At the r2SCAN+rVV10 level, Sr2Sb2O2S3 (C2/m) shows a cell volume per atom of 21.6 Å^3/atom.
In experiments on CsLa2CuSe4 (Cmcm), the volume is 29.83 Å³/atom (diffraction). At the r2SCAN level, CsLa2CuSe4 (Cmcm) shows a cell volume per atom of 30.5 Å^3/atom.
According to r2SCAN, Sm4PdO7 (No. 12) has a cell volume per atom of 14.1 Å^3/atom.
According to r2SCAN+rVV10, CaGeP2S6 (Pc) has a cell volume per atom of 21.8 Å^3/atom.
At the r2SCAN level, Zr4C3H (No. 166) shows a cell volume per atom of 13.0 Å^3/atom.
At the r2SCAN level, LaPtGe (No. 187) shows a cell volume per atom of 23.0 Å^3/atom.
According to r2SCAN, SrTlSn (No. 186) has a cell volume per atom of 33.0 Å^3/atom.
According to r2SCAN, CaScAl4 (R-3m) has a cell volume per atom of 19.5 Å^3/atom.